Calculated properties

Pt3Ge2 in Cmcm; r2SCAN meta-GGA; average volume per atom 16 A^3/atom [lab value: Pt3Ge2 (Pnma): volume = 15.83 Å³/atom (diffraction)]
AgIn in Pm-3m; r2SCAN meta-GGA; average volume per atom 21 A^3/atom
NiBeP in Pnma; r2SCAN meta-GGA; average volume per atom 11 A^3/atom
Ga4GeSb2Te in I-42m; HSE06 hybrid DFT; average volume per atom 28 A^3/atom
Nb2PdIn in Fm-3m; r2SCAN meta-GGA; average volume per atom 18 A^3/atom
ZrMo2O8 in C2/m; rev-vdW-DF2; average volume per atom 16 A^3/atom [lab value: ZrMo2O8 (C2/c): volume = 13.00 Å³/atom (diffraction)]
InAl2N3 in P63mc; r²SCAN+rVV10; average volume per atom 12 A^3/atom
AcNiIn in C2/m; r2SCAN meta-GGA; average volume per atom 25 A^3/atom
ScPt2 in I41/amd; r2SCAN meta-GGA; average volume per atom 16 A^3/atom
Pr4HgSe3 in I4/mmm; r²SCAN+rVV10; average volume per atom 28 A^3/atom
cotunnite-type BaCl2; r2SCAN meta-GGA; average volume per atom 30 A^3/atom [lab value: volume = 29.24 Å³/atom (diffraction)]
In2Ga4O9 in C2/m; DFT (PBEsol); average volume per atom 12 A^3/atom
Sc16CrGe15O56 in R-3m; r2SCAN meta-GGA; average volume per atom 10 A^3/atom
AgCdAlTe3 in Cc; HSE06+D3; average volume per atom 31 A^3/atom
CaTe3 in P-421m; r2SCAN meta-GGA; average volume per atom 32 A^3/atom
Mn2Pd3 in I4/mmm; r2SCAN meta-GGA; average volume per atom 15 A^3/atom
Al5Sb3Te3 in Pmm2; r²SCAN+rVV10; average volume per atom 31 A^3/atom
Bi3TaO7 in C2221; r2SCAN meta-GGA; average volume per atom 15 A^3/atom
Y5Co2Te2 in Cmcm; r2SCAN meta-GGA; average volume per atom 25 A^3/atom
Sr16Zn16BBi32 in P4/mmm, nonmagnetic calculation; r²SCAN+rVV10; average volume per atom 29 A^3/atom
AgMo7Se16 in Cm; r²SCAN+rVV10; average volume per atom 21 A^3/atom
Sm-type Gd; r2SCAN meta-GGA; average volume per atom 34 A^3/atom [lab value: Gd (P63/mmc): volume = 33.05 Å³/atom (106 K, diffraction)]
Sr2CdTeO6 in Fm-3m; r²SCAN+rVV10; average volume per atom 14 A^3/atom
Sr15Cu8Ir8VO48 in P1; r²SCAN+U; average volume per atom 12 A^3/atom